DFT results

PBEsol run on NbTiSi₂As₂ in P4mm (remark: without LO-TO splitting) finished: ω_max(Γ) = 425 cm-1
MACE-MPA-0 (machine-learned potential) run on Cu₄ZnS₄Te in I4̄ (remark: without LO-TO splitting) finished: ω_max(Γ) = 297 cm-1
PET-OMat-S (machine-learned potential) run on CuPtSc in Cmcm (remark: without LO-TO splitting) finished: ω_max(Γ) = 255 cm-1
r2SCAN run on ScRbGeCl₆ in P312, -0.75% (101̄0) biaxial strain (remark: without LO-TO splitting) finished: ω_max(Γ) = 306 cm-1
PBEsol run on ZnSr₄ in I4/m (remark: without LO-TO splitting) finished: ω_max(Γ) = 112 cm-1
r2SCAN run on InAl6N7 in R3m, +0.5% uniaxial strain along [0001] (remark: without LO-TO splitting) finished: ω_max(Γ) = 880 cm-1
r2SCAN run on Mo₄V in R3̄m (remark: without LO-TO splitting) finished: ω_max(Γ) = 273 cm-1
LDA run on α-beryllia, +1% (101̄0) biaxial strain (remark: without LO-TO splitting) finished: ω_max(Γ) = 884 cm-1 [observed: unstrained BeO (bromellite, P63mc): highest zone-centre phonon 1097 cm⁻¹ (Raman)]
r2SCAN run on Hg₄SSe₂Te in P4̄m2, in the Cd₄SSe₂Te lattice (remark: without LO-TO splitting) finished: ω_max(Γ) = 226 cm-1
HSE06 run on Si₅CGe₄ in I4̄m2 (remark: without LO-TO splitting) finished: ω_max(Γ) = 579 cm-1
r2SCAN run on LaHSe₂ in P2₁/m, in the LaHS₂ lattice (remark: without LO-TO splitting) finished: ω_max(Γ) = 2399 cm-1
PBEsol run on KSbS in P2₁/m (remark: without LO-TO splitting) finished: ω_max(Γ) = 378 cm-1
PBEsol run on Rb4TeSeS4 in Cm, on the lattice of Cs4TeSeS4 (remark: without LO-TO splitting) finished: ω_max(Γ) = 351 cm-1
HSE06 run on Mg2Co3In in Cmmm, on the lattice of Mg2Rh3In (remark: doubtful: the run may have ended in a false, metastable or unconverged electronic or spin state; without LO-TO splitting) finished: ω_max(Γ) = 386 cm-1
PET-MAD-S 1.6 (machine-learned potential) run on θ-TaN in P-6m2, -1.5% biaxial strain in the (10-10) plane (remark: without LO-TO splitting) finished: ω_max(Γ) = 537 cm-1
PBEsol run on Cs2RbAsF6 in Fm-3m (remark: without LO-TO splitting) finished: ω_max(Γ) = 473 cm-1
LDA run on niobium disulphide in P6₃/mmc (remark: without LO-TO splitting) finished: ω_max(Γ) = 419 cm-1 [observed: NbS2 (3-layer polytype, R3m): highest zone-centre phonon 450 cm⁻¹ (Raman spectroscopy)]
optB88-vdW run on VGeAs in I4mm, in the NbGeAs lattice (remark: without LO-TO splitting) finished: ω_max(Γ) = 200 cm-1
HSE06 run on ZnCsP in P6₃/mmc (remark: without LO-TO splitting) finished: ω_max(Γ) = 306 cm-1
SevenNet-0 (machine-learned potential) run on In₂Sr₃O₆ in I4/mmm (remark: without LO-TO splitting) finished: ω_max(Γ) = 574 cm-1
PBEsol run on ordered YHg₀.₇₅Zn₀.₂₅ in P4/mmm, external pressure of 8 GPa (remark: without LO-TO splitting) finished: ω_max(Γ) = 176 cm-1
vdW-DF3-opt1 run on C in R-3m (remark: doubtful: the k-mesh, or the interpolation on it, may be too coarse; without LO-TO splitting) finished: ω_max(Γ) = 1585 cm-1 [observed: C (diamond, Fd-3m): highest zone-centre phonon 1332 cm⁻¹ (single crystal, Raman)]
r2SCAN run on RuTa₂Ti₂ in I4/mmm (remark: without LO-TO splitting) finished: ω_max(Γ) = 313 cm-1
r2SCAN run on phi-In₂Ag (remark: doubtful: the k-mesh, or the interpolation on it, may be too coarse; without LO-TO splitting) finished: ω_max(Γ) = 162 cm-1